Simulation summary

[hybrid DFT (HSE06)] arsenopyrite-type IrN2, -1.2% biaxial strain parallel to (010): calculated band gap = 1.3 eV
[GFN1-xTB (tight binding)] B4NP2As [#25]: B_0 = 184 GPa
[mTASK] MgVO3 [#63], +1.6% equibiaxial strain in (100), other strain components zero: magnetic moment = 0.2 μB per atom
[DFT (LDA)] ordered Mg0.4Cd0.4Hg0.2Se0.2Te0.8 [#8]: calculated band gap = 0.6 eV
[DFT (PBEsol)] SrCdC2N4 [#166], (1,1) superlattice: Hill shear modulus = 17.63 GPa, Hill Young's modulus E_H = 49.14 GPa, single-crystal elastic constant C11 = 90.88 GPa, single-crystal elastic constant C12 = 52.00 GPa, single-crystal elastic constant C13 = 63.43 GPa, single-crystal elastic constant C33 = 203.0 GPa
[DFT (PBEsol)] WRuPtPd [#47]: mean atomic volume = 14 Å3/atom
[DFT (PBEsol)] MgZn2In2O6 [#160], -2% biaxial strain parallel to (11-20): calculated band gap = 1.0 eV
[DFT (r2SCAN)] ordered Si0.5Ge0.5 [#187]: mean atomic volume = 21 Å3/atom
[DFT (PBEsol)] V2MoO8 [Cmm2] (remark: without LO-TO splitting): top zone-centre optical mode = 970 cm^-1
[rVV10] TaSe2 [#166], +2% biaxial strain parallel to (0001) (remark: without LO-TO splitting): top zone-centre optical mode = 241 cm^-1
[r2SCAN+D3(BJ)] Ti3S5Se [P3m1]: mass density = 3.613 g/cm3, mean NN distance = 2.446 Å, a = 3.355 Å, cell length c = 18.05 Å, average distance from the Ti site to its 6 nearest neighbors = 2.456 Å
[PET-MAD-S 1.6 (machine-learned potential)] BaMgAu2Al2 [#164]: single-crystal elastic constant C44 = 20.40 GPa, ν_H = 0.297, longitudinal wave speed c_L in a polycrystal = 3.812 km/s, aggregate shear-wave velocity V_S = 2.047 km/s, elastic Debye temperature θ_D = 239.2 K
[DFT (r2SCAN)] KTl2InBr4 [#10], -0.8% biaxial strain parallel to (100): a = 8.222 Å, b-axis length = 4.659 Å, cell length c = 8.094 Å, mass density = 4.997 g/cm3, mean NN distance = 3.305 Å, smallest first-neighbour distance of bromine = 3.287 Å
[DFT (PBEsol)] CaAuZn2Si [#107], uniaxially strained by -2.4% along [100]: min. optical phonon freq. at Γ (imag. as negative) = 87.28 cm^-1
[DFT (PBEsol)] Mg2Zn3O5 [R3m]: enthalpy of formation = -1.9 eV/atom
[DFT (r2SCAN)] Sc2YAlO6 [R-3]: mean atomic volume = 12 Å3/atom
[DFT (PBEsol)] InAl5PAs5 [#25]: mean atomic volume = 23 Å3/atom
[r2SCAN+SOC] AgCu5 [#123], uniaxially strained by -1.5% along [110]: mean atomic volume = 12 Å3/atom
[SevenNet-0 (machine-learned potential)] CaSc2SnO6 [#146]: mean atomic volume = 13 Å3/atom
[hybrid DFT (HSE06)] Fe3Pt2Pd [#123]: magnetic moment = 1.9 μB per atom
[HSEsol] beta-V2O5, uniaxially strained by +1.2% along [100]: calculated smallest direct gap = 3.200 eV [expt.: unstrained V2O5 (Pmmn): smallest direct gap = 2.3 eV (powder, diffuse reflectance)]
[hybrid DFT (HSE06)] PtRuCuAl [#131]: magnetic moment = 0.3 μB per atom
[MS-PBEl] NbSi3CGe3 [R3m]: mean density of states in a window of roughly ±0.2 eV centred on E_F = 0.392 states/eV per atom
[SCAN+rVV10] NaLiZnSe2 [#156]: harmonic mean of the directional hole effective masses = 0.552 m_0
[DFT (PBEsol)] Gd2Si2O7 [#12], -0.75% biaxial strain parallel to (100): magnetic moment = 1.3 μB per atom
[DFT (r2SCAN)] MgCuZn2 [P4/mmm]: basal-plane ρλ = 10.28 10⁻¹⁶ Ω m², ρλ along the c-axis = 9.824 10⁻¹⁶ Ω m²
[DFT (r2SCAN)] ScAgSeTe [#166]: enthalpy of formation = -1.0 eV/atom
[DFT (PBEsol)] K3Br2ClF6 [#12]: mass density = 2.566 g/cm3, mean NN distance = 2.119 Å, a = 7.452 Å, b-axis length = 12.91 Å, cell length c = 5.916 Å, β (conventional cell) = 104.1 °
[OFR2] Nb2GaP [#166]: enthalpy of formation = -0.5 eV/atom
[DFT (r2SCAN)] KNa2AsS4 [#121]: CBM effective mass = 0.76 m_0
[hybrid DFT (HSE06)] Ca2PtAuP2 [#187], +3% biaxial strain parallel to (001) (remark: without LO-TO splitting): top zone-centre optical mode = 302 cm^-1
[MACE-MPA-0 (machine-learned potential)] ordered Cs1.5Li1.5Bi [#166]: enthalpy of formation = -0.4 eV/atom